First-principles data

trigonal HfTa5C6 in P-3m1, trigonal by PBE → D_calc 14.02 g/cm³, ⟨d_NN⟩ 2.243 Å, unit-cell edge length a 3.183 Å, c-axis lattice parameter 15.59 Å, mean Hf-site bond distance (CN = 6) 2.298 Å
hexagonal Li3As (lithium arsenide) in P6/mmm, hexagonal by PBEsol → D_calc 1.869 g/cm³, ⟨d_NN⟩ 2.516 Å, unit-cell edge length a 4.484 Å, c-axis lattice parameter 4.887 Å, mean As-site bond distance (CN = 8) 2.552 Å [experimental value: Li3As (hexagonal, P63/mmc): density = 2.42 g/cm³ (calculated from crystal structure)]
Hg3S2Se in P-3m1 by PBEsol → D_calc 9.778 g/cm³, ⟨d_NN⟩ 2.748 Å, unit-cell edge length a 3.902 Å, c-axis lattice parameter 9.595 Å, mean Hg-site bond distance (CN = 6) 2.763 Å
hexagonal ZrTiAs2 in P-6m2, hexagonal, P-6m2 order with 9% unlike pairs by PBEsol → D_calc 6.530 g/cm³, ⟨d_NN⟩ 2.604 Å, unit-cell edge length a 3.699 Å, c-axis lattice parameter 24.81 Å
hexagonal Al2SeS in P-6m2, hexagonal by rev-vdW-DF2 → D_calc 2.907 g/cm³, ⟨d_NN⟩ 2.396 Å, unit-cell edge length a 3.669 Å, c-axis lattice parameter 16.16 Å, mean Al-site bond distance (CN = 4) 2.442 Å
rhombohedral GeSi7 in R3m, rhombohedral by PBEsol → D_calc 2.745 g/cm³, ⟨d_NN⟩ 2.357 Å, unit-cell edge length a 3.862 Å, c-axis lattice parameter 37.83 Å, mean Ge-site bond distance (CN = 4) 2.383 Å
tetragonal SrZrIn3Sn3 in P4mm, tetragonal by PBE → D_calc 6.959 g/cm³, ⟨d_NN⟩ 3.228 Å, unit-cell edge length a 4.699 Å, c-axis lattice parameter 9.503 Å, mean Sr-site bond distance (CN = 12) 3.395 Å
ZnSiN2 in P3m1 by PBE → D_calc 4.681 g/cm³, ⟨d_NN⟩ 1.792 Å, unit-cell edge length a 3.073 Å, c-axis lattice parameter 5.271 Å, minimum Zn–neighbor distance d_min 1.958 Å
ilmenite-type zinc metastannate in R-3, rhombohedral by PBEsol → D_calc 6.730 g/cm³, ⟨d_NN⟩ 2.033 Å, unit-cell edge length a 5.315 Å, c-axis lattice parameter 14.04 Å, mean Zn-site bond distance (CN = 6) 2.157 Å [experimental value: a = 5.284, c = 14.091 Å (powder, X-ray diffraction)]
trigonal Ga2TaNbN4 in P3m1, trigonal, P3m1 order with 10% unlike pairs by PBE → D_calc 9.419 g/cm³, ⟨d_NN⟩ 2.155 Å, unit-cell edge length a 2.992 Å, c-axis lattice parameter 21.34 Å
rhombohedral NaBiO2 in R-3m, rhombohedral by PBE → D_calc 7.026 g/cm³, ⟨d_NN⟩ 2.469 Å, unit-cell edge length a 3.543 Å, c-axis lattice parameter 17.22 Å, mean Na-site bond distance (CN = 6) 2.562 Å
tetragonal Ti2Cd in I4/mmm, tetragonal by PBE → D_calc 6.230 g/cm³, ⟨d_NN⟩ 2.832 Å, unit-cell edge length a 2.864 Å, c-axis lattice parameter 13.53 Å, mean Ti-site bond distance (CN = 12) 2.941 Å [experimental value: a = 2.865, c = 13.42 Å (MoSi2 type)]
hexagonal ZrC (zirconium carbide) in P63/mmc, hexagonal, started as P63/mmc by PBE → D_calc 6.573 g/cm³, ⟨d_NN⟩ 2.355 Å, unit-cell edge length a 3.378 Å, c-axis lattice parameter 5.278 Å, minimum Zr–neighbor distance d_min 2.355 Å [experimental value: ZrC (Fm-3m): density = 6730 kg/m³]
rhombohedral SrNb3C6 in R3m, rhombohedral by PBE → D_calc 5.698 g/cm³, ⟨d_NN⟩ 1.727 Å, unit-cell edge length a 11.45 Å, c-axis lattice parameter 3.374 Å, mean C-site bond distance (CN = 3) 1.902 Å
orthorhombic In3PAsSb in Imm2, orthorhombic by r2SCAN → D_calc 5.342 g/cm³, ⟨d_NN⟩ 2.651 Å, unit-cell edge length a 4.381 Å, b 4.381 Å, c-axis lattice parameter 18.53 Å, mean In-site bond distance (CN = 4) 2.682 Å
tetragonal Cd4Sn3Pb in I-42m, tetragonal by PBEsol → D_calc 8.167 g/cm³, ⟨d_NN⟩ 2.941 Å, unit-cell edge length a 8.192 Å, c-axis lattice parameter 6.138 Å, mean Cd-site bond distance (CN = 6) 3.065 Å